- AlIr2O6 [Pbcn]: r2SCAN meta-GGA cell volume per atom 10.0 Å³ per atom
- orthorhombic LuLaO₃: r2SCAN meta-GGA cell volume per atom 14.6 Å³ per atom
- CrN₂ [P6₃/mmc]: r2SCAN meta-GGA cell volume per atom 7.8 Å³ per atom
- Sn₂AlHg₃F₉ [C2/m]: B3LYP cell volume per atom 22.8 Å³ per atom
- GeTe₂ [I4₁/acd]: r2SCAN meta-GGA cell volume per atom 36.9 Å³ per atom
- CrLiO₂ [Pnma]: r²SCAN+rVV10 cell volume per atom 8.4 Å³ per atom [expt.: CrLiO2 (R-3m): volume 8.76 Å³/atom (diffraction)]
- MnGe3O8 [Cmmm]: r2SCAN meta-GGA cell volume per atom 9.3 Å³ per atom
- Bi₂AuLa [P4/nmm]: optB86b-vdW cell volume per atom 27.6 Å³ per atom
- Sn₂HgAs₂ [R3̄m]: r²SCAN+rVV10 cell volume per atom 25.4 Å³ per atom
- fluorite-type Al₂Cu: r²SCAN+rVV10 cell volume per atom 15.6 Å³ per atom [expt.: Al2Cu (I4/mcm): volume 14.96 Å³/atom (diffraction)]
- Ga₃Fe₂N₅ [Cmc2₁]: r2SCAN meta-GGA cell volume per atom 11.3 Å³ per atom
- YMg9 [Cmmm]: r2SCAN meta-GGA cell volume per atom 23.7 Å³ per atom
- Zr₂NdLaO₇ [Imma]: r2SCAN meta-GGA cell volume per atom 14.2 Å³ per atom
- Ba3In2Te4 [P-3m1]: r2SCAN meta-GGA cell volume per atom 40.2 Å³ per atom
- Mg₆LuKSe₂S₆ [R3̄m]: HSE06 hybrid DFT cell volume per atom 24.1 Å³ per atom
- Cd₄Si₂O₇F₂ [P2₁/c]: r2SCAN meta-GGA cell volume per atom 13.1 Å³ per atom